Computed values

With r2SCAN, we obtain for Cu4Au5 [I4/mmm, #139] a N(E) within ~0.2 eV of EF of 0.265 states/eV per atom. Calculations on ZnPdRhCd [F-43m, #216] with LDA yield an elastic constant C44 of 83.62 GPa, a Poisson's ratio (Voigt–Reuss–Hill average) of 0.353, a vL (polycrystal) of 4.860 km s⁻¹, a vt (polycrystal) of 2.316 km s⁻¹ and a ΘD (elastic) of 318.9 K. With MS0, we obtain for Sn3GeSe4 [Cm] (at 1.5 GPa) a calculated band gap Eg of 0.4 eV. With vdW-DF-C09, we obtain for PdBaO3 [P63/mmc, #194] an E − E(P63mc) of 2.93 meV per atom. Calculations on Co3Ge [Pm-3m, #221] with LDA yield a net magnetization of 0.8 μB per atom. Calculations on Nb3ZrC4 [Pmmm, #47] with PET-OMat-S (machine-learned potential) yield a Voigt–Reuss–Hill shear modulus of 159.3 GPa, a Hill-averaged Young's modulus of 398.3 GPa, a Poisson's ratio (Voigt–Reuss–Hill average) of 0.250, a vL (polycrystal) of 8.063 km s⁻¹, a vt (polycrystal) of 4.654 km s⁻¹ and a ΘD (elastic) of 675.8 K. Calculations on 2H-molybdenum ditelluride with LDA yield a volume of 24 Å³/atom. When it is measured, the volume is 24.96 Å³/atom (diffraction). With PBEsol, we obtain for SrO2 [Cmcm] a lowest zone-center optical phonon frequency (negative if imaginary) of 105.2 cm⁻¹, a one-third of the trace of the high-frequency dielectric tensor of 2.861 and a static refractive index n(0) averaged over directions of 1.691.